| Crystal | Space group | Case | Method | Volume per atom [A^3/atom] | experiment |
|---|---|---|---|---|---|
| Ga$_{7}$P$_{2}$As$_{5}$ | R3m | - | r²SCAN | 22.0 | - |
| lead selenide (PbSe) | P6$_{3}$/mmc | - | r²SCAN | 36.0 | PbSe (Fm-3m): volume 28.67 Å³/atom (298 K, diffraction) |
| PtPd2Ni5Si8 | Pm | - | PET-OMat-S (machine-learned potential) | 13.3 | - |
| tetragonal barium titanate | - | +1% uniaxial strain along [100] | GGA-PBEsol | 12.7 | unstrained BaTiO3 (P4mm): volume 12.81 Å³/atom (298 K, diffraction) |
| face-centered cubic cadmium | - | at 8 GPa | MACE-MPA-0 (machine-learned potential) | 19.7 | Cd (P63/mmc) at ambient pressure: volume 21.59 Å³/atom (diffraction) |
| Y$_{2}$SiGeO$_{7}$ | Cm | -2% uniaxial strain along [010] | MACE-MPA-0 (machine-learned potential) | 13.9 | - |
| LiSbS$_{2}$ | C2/c | - | GGA-PBEsol | 19.7 | - |
| germanium dioxide (GeO$_{2}$) | Pccn | - | rigid-ion Morse (force field) | 16.9 | GeO2 (P42/mnm): volume 9.23 Å³/atom (diffraction) |
| hafnium ditelluride (HfTe$_{2}$) | P$\bar{3}$m1 | - | LDA | 27.7 | - |
| wurtzite cadmium telluride | - | - | BLYP | 38.4 | CdTe (F-43m): volume 34.01 Å³/atom (diffraction) |
| GaNb$_{3}$ | Pm$\bar{3}$m | - | PET-OMAD-S (machine-learned potential) | 16.8 | GaNb3 (Pm-3n): volume 17.21 Å³/atom (diffraction) |
| ZrSnPb$_{2}$O$_{6}$ | Fm$\bar{3}$m | - | GGA-PBE | 14.3 | - |
| ordered Ge$_{0.5}$Sn$_{1.5}$SiN$_{4}$ | C2 | -1.5% biaxial strain in the (001) plane | SevenNet-l3i5 (machine-learned potential) | 12.6 | - |
| PbTi$_{3}$ | P6$_{3}$/mmc | +3.6% biaxial strain in the (0001) plane | RPBE | 20.2 | - |
| Co$_{6}$MgGe$_{6}$ | P6/mmm | +1.5% biaxial strain in the (0001) plane | PET-OMAD-S (machine-learned potential) | 13.0 | unstrained Co6MgGe6 (P6/mmm): volume 13.27 Å³/atom (diffraction) |
| Al$_{2}$AsN | Cm | -0.5% biaxial strain in the (010) plane | SevenNet-l3i5 (machine-learned potential) | 15.8 | - |
| ordered ZnGa$_{0.5}$Al$_{1.5}$O$_{4}$ | Cm | -1.5% biaxial strain in the (001) plane | MACE-MPA-0+D3(BJ) (machine-learned potential) | 10.1 | - |
| TiHfCN | R3m | +2.4% uniaxial strain along [0001] | GGA-PBE | 11.2 | - |
| clinoenstatite (magnesium metasilicate) | - | -0.8% biaxial strain in the (010) plane | SevenNet-l3i5 (machine-learned potential) | 10.7 | unstrained MgSiO3 (P21/c): volume 10.41 Å³/atom (diffraction) |
| Zn4S2SeTe | P3m1 | P3m1 order with 10% unlike pairs | PET-MAD-S 1.6+D3(BJ) (machine-learned potential) | 22.1 | - |
| Ga$_{3}$AsSb$_{2}$ | P3m1 | +2.4% uniaxial strain along [1-100] | GGA-PBEsol | 26.9 | - |
| ordered Sn$_{0.5}$Si$_{0.5}$SSe | C2 | +4.5% biaxial strain in the (001) plane | CHGNet 0.3.0 (machine-learned potential) | 28.8 | - |
| BaSeS | Cc | - | r²SCAN | 31.8 | - |
| CuRh2O4 | Fd-3m | -0.5% biaxial strain in the (001) plane | MACE-MPA-0 (machine-learned potential) | 11.4 | unstrained CuRh2O4 (I41/amd): volume 10.76 Å³/atom (295 K, diffraction) |